DFT results

vdW-DF2 run on Li3Sr3P2Sb (P-62m) finished: Debye temperature from elastic wave velocities = 304.6 K
PBEsol run on monoclinic ZnScRbBr₄Cl₂ (C2) finished: V/N = 31.9 A^3/atom
r2SCAN+rVV10 run on monoclinic PdTeO₃ (P2₁/m), (001) biaxial strain, ε = +1% finished: a-axis lattice constant = 3.921 Å, b lattice parameter = 6.307 Å, lattice parameter c = 6.330 Å, ρ_calc = 6.122 g/cm^3, avg. NN distance rNN = 1.929 Å, shortest Te–X distance (X in the first shell) = 1.889 Å
PBEsol run on ZrRu2Zn (P4/mmm) finished: wavenumber of the lowest-lying optical phonon at the Brillouin zone centre (negative if imaginary) = 91.40 cm⁻¹
r²SCAN run on orthorhombic Zn₅S₃SeTe (Imm2) finished: formation energy from the elements = -0.84 eV/atom
r2SCAN+SOC run on rhombohedral SnSrNa₂Br₆ (R3) finished: V/N = 33.2 A^3/atom
PBEsol+DMFT run on trigonal Ru₃W₂Ta₄ (P3̄m1) finished: maximum PM-phase persistent d-shell moment = 0.183 μ_B, maximum equal-time d-shell moment = 1.553 μ_B, quasiparticle mass enhancement factor m*/mb = 1.101
PBEsol run on trigonal ZnHgMgS₃ (P3m1) (remark: doubtful) finished: static εr = 11.5
r²SCAN run on tetragonal InY₂CaS (P4/mmm) finished: wavenumber of the lowest-lying optical phonon at the Brillouin zone centre (negative if imaginary) = 46.87 cm⁻¹
PBEsol run on tetragonal RhTa₂ (I4/mcm) finished: D(E) averaged from about 0.2 eV below to about 0.2 eV above EF = 0.710 states/eV per atom, G_VRH = 77.76 GPa, E_Hill = 210.8 GPa, elastic constant C11 = 356.8 GPa, elastic constant C12 = 213.0 GPa, elastic constant C13 = 153.3 GPa
LAK run on orthorhombic ordered MgTe₀.₇₅Se₀.₂₅ (Pmm2) finished: formation energy from the elements = -1.07 eV/atom
r²SCAN run on monoclinic PbSnSi₂CGe₃ (Cm) finished: wavenumber of the lowest-lying optical phonon at the Brillouin zone centre (negative if imaginary) = 33.09 cm⁻¹
r²SCAN run on hexagonal niobium(II) sulfide (P6̄m2), (101̄0) biaxial strain, ε∥ = +2%, ε⊥ = 0 finished: wavenumber of the lowest-lying optical phonon at the Brillouin zone centre (negative if imaginary) = 323.6 cm⁻¹
HSE12s run on hexagonal HfTe (P6̄m2), at 2 gigapascals finished: calculated E_gap = 0.00 eV
LDA run on monoclinic Ga₅AlTe₆ (Cm) finished: calculated E_gap = 0.71 eV
r²SCAN run on rhombohedral PtPd (R3̄m) (remark: without LO-TO splitting) finished: ω_max(Γ) = 213 cm⁻¹
PET-MAD-S 1.6 (machine-learned potential) run on chalcopyrite copper indium disulfide, at 3 gigapascals finished: V/N = 20.4 A^3/atom [experiment: CuInS2 (I-42d) at ambient pressure: volume 21.22 Å³/atom (diffraction)]
r2SCAN+rVV10 run on cubic Co₄RhV (F4̄3m) (remark: doubtful) finished: V/N = 11.8 A^3/atom
r²SCAN run on Al6As5Sb (C222) finished: formation energy from the elements = -0.55 eV/atom
r2SCAN+D3(BJ) run on trigonal magnesium telluride (P3̄m1) finished: calculated minimum direct band gap = 2.528 eV [experiment: MgTe (F-43m): band gap 3.5 eV (quoted in the Experimental column of Table 1)]
PBEsol run on GaAsO3 (R3m) finished: V/N = 12.4 A^3/atom
N12 run on tetragonal dipotassium monoxide (P4₂/mnm) finished: G_VRH = 7.72 GPa, E_Hill = 20.81 GPa, elastic constant C11 = 23.16 GPa, elastic constant C12 = 20.88 GPa, elastic constant C13 = 18.81 GPa
r2SCAN-L run on monoclinic Cd₂Li₂RbKO₄ (Cm) finished: V/N = 15.1 A^3/atom
HSEsol run on trigonal Ga₂BaH₂ (P3̄m1) finished: V/N = 16.8 A^3/atom [experiment: volume 17.40 Å³/atom (diffraction)]